Computed values

Calculations on SnSiO4 [Cmmm] (-1.5% biaxial strain in the (001) plane) with LDA (remark: without LO-TO splitting) yield a highest Γ-point phonon frequency of 873 1/cm.
Calculations on RhCuAl₂ intermetallic [P4/mmm] (+1% biaxial strain in the (001) plane) with GGA-PBEsol (remark: without LO-TO splitting) yield a highest Γ-point phonon frequency of 369 1/cm.
Calculations on AsB₂GaSb₂ [P3m1] with MACE-MPA-0 (machine-learned potential) (remark: doubtful: it relaxed to a cell whose proportions differ from the given one's by over 8%; without LO-TO splitting) yield a highest Γ-point phonon frequency of 454 1/cm.
With GGA-PBE, we obtain for PtNi₃Ge₄ (platinum nickel germanide) [Pm] (remark: without LO-TO splitting) a highest Γ-point phonon frequency of 267 1/cm.
Calculations on PbRu3O8 [Cmmm] with GFN1-xTB (tight binding) (remark: without LO-TO splitting) yield a highest Γ-point phonon frequency of 525 1/cm.
With PET-OMat-S (machine-learned potential), we obtain for YNi₃ intermetallic [Pm-3m] (remark: without LO-TO splitting) a highest Γ-point phonon frequency of 232 1/cm.
With GGA-PBEsol, we obtain for BIn₃N₄ [Pm] (remark: without LO-TO splitting) a highest Γ-point phonon frequency of 1004 1/cm.
Calculations on Lu₂InGaO₆ (lutetium indium gallium oxide) [P-6m2] with MACE-MPA-0 (machine-learned potential) (remark: without LO-TO splitting) yield a highest Γ-point phonon frequency of 661 1/cm.
Calculations on AsNb₂O₁₀Ta [P-4] with PET-OMat-S+D3(BJ) (machine-learned potential) (remark: without LO-TO splitting) yield a highest Γ-point phonon frequency of 992 1/cm.
Calculations on a two-dimensional (2D) nanosheet of Sn₂ZnO₃ (tin zinc oxide) (+4% biaxial strain in its plane) with r²SCAN (remark: doubtful: it relaxed to a cell whose proportions differ from the given one's by over 8%; without LO-TO splitting) yield a highest Γ-point phonon frequency of 539 1/cm.
With PET-OMat-S (machine-learned potential), we obtain for La2MnFeO6 [R-3] (remark: without LO-TO splitting) a highest Γ-point phonon frequency of 565 1/cm.
Calculations on Ga4Se3S [R3m] with PET-OMat-S+D3(BJ) (machine-learned potential) (remark: without LO-TO splitting) yield a highest Γ-point phonon frequency of 320 1/cm. As measured, Ga4Se3S (alloy, P-6m2) has a highest zone-centre phonon of 324.9 cm⁻¹ (300 K, Raman scattering).
Calculations on Ga2PAs [P3m1] (-1.5% biaxial strain in the (0001) plane) with GGA-PBEsol (remark: without LO-TO splitting) yield a highest Γ-point phonon frequency of 356 1/cm.
Calculations on FeInGaO₄ (iron indium gallium oxide) [R3m] with SevenNet-l3i5 (machine-learned potential) (remark: not the ground state; without LO-TO splitting) yield a highest Γ-point phonon frequency of 576 1/cm.
With PET-OMat-S (machine-learned potential), we obtain for InAl₃N₄ (indium aluminum nitride) [P3m1] (-1.2% uniaxial strain along [0001]) (remark: without LO-TO splitting) a highest Γ-point phonon frequency of 806 1/cm.
With GGA-PBE, we obtain for sodium plumbite (Na₂PbO₂) [C2/c] (remark: without LO-TO splitting) a highest Γ-point phonon frequency of 472 1/cm.
With PET-OMat-S (machine-learned potential), we obtain for ZnMg₂N₂ (zinc magnesium nitride) [P-3m1] (remark: without LO-TO splitting) a highest Γ-point phonon frequency of 516 1/cm.
With PET-OMat-S (machine-learned potential), we obtain for Ag₂FeGeTe₄ [I-42m] (remark: not the ground state; without LO-TO splitting) a highest Γ-point phonon frequency of 204 1/cm.
Calculations on Ru2CoPdSi8 [P2/m] with PET-OMat-S (machine-learned potential) (remark: without LO-TO splitting) yield a highest Γ-point phonon frequency of 374 1/cm.
Calculations on CuGa2SiN4 [P-6m2] with MACE-MPA-0 (machine-learned potential) (remark: without LO-TO splitting) yield a highest Γ-point phonon frequency of 622 1/cm.
With GGA-PBE, we obtain for a two-dimensional (2D) nanosheet of MoSSe (on the lattice of GeSSe) (remark: without LO-TO splitting) a highest Γ-point phonon frequency of 312 1/cm.
Calculations on lead hafnium oxide (PbHfO₃) [Pm-3m] (on the lattice of PbTiO3) with PET-MAD-S 1.6 (machine-learned potential) (remark: without LO-TO splitting) yield a highest Γ-point phonon frequency of 784 1/cm.
With MACE-MPA-0 (machine-learned potential), we obtain for Pb₃Si₅ (lead silicide) [Amm2] (remark: without LO-TO splitting) a highest Γ-point phonon frequency of 403 1/cm.
Calculations on CGeSn₄ [Imm2] with PET-MAD-S 1.6 (machine-learned potential) (remark: without LO-TO splitting) yield a highest Γ-point phonon frequency of 457 1/cm.
With GGA-PBE, we obtain for hafnium germanate (HfGeO₄) [P-42₁m] (remark: without LO-TO splitting) a highest Γ-point phonon frequency of 787 1/cm.
With GGA-PBEsol, we obtain for CaZnBiF (calcium zinc bismuth fluoride) [P4/nmm] (remark: without LO-TO splitting) a highest Γ-point phonon frequency of 248 1/cm.
Calculations on CoPt₂Cu intermetallic [Pmmm] with EAM (force field) (remark: without LO-TO splitting) yield a highest Γ-point phonon frequency of 243 1/cm.
Calculations on Au₃Sn intermetallic [Fm-3m] (on the lattice of Au3Pb) with PET-OMat-S (machine-learned potential) (remark: without LO-TO splitting) yield a highest Γ-point phonon frequency of 77 1/cm.
Calculations on cubic perovskite caesium calcium chloride [Pm-3m] (+3% biaxial strain in the (110) plane) with PET-MAD-S 1.6+D3(BJ) (machine-learned potential) (remark: without LO-TO splitting) yield a highest Γ-point phonon frequency of 277 1/cm.
Calculations on Mo₂Se₃Te [P3m1] (-3% biaxial strain in the (0001) plane, other dimensions held) with PET-OMAD-S+D3(BJ) (machine-learned potential) (remark: without LO-TO splitting) yield a highest Γ-point phonon frequency of 364 1/cm.
With SevenNet-0 (machine-learned potential), we obtain for Ni₃SbSi₅ [P3m1] (remark: without LO-TO splitting) a highest Γ-point phonon frequency of 371 1/cm.
Calculations on GeN₈Si₅ [F-43m] with GGA-PBEsol (remark: without LO-TO splitting) yield a highest Γ-point phonon frequency of 960 1/cm.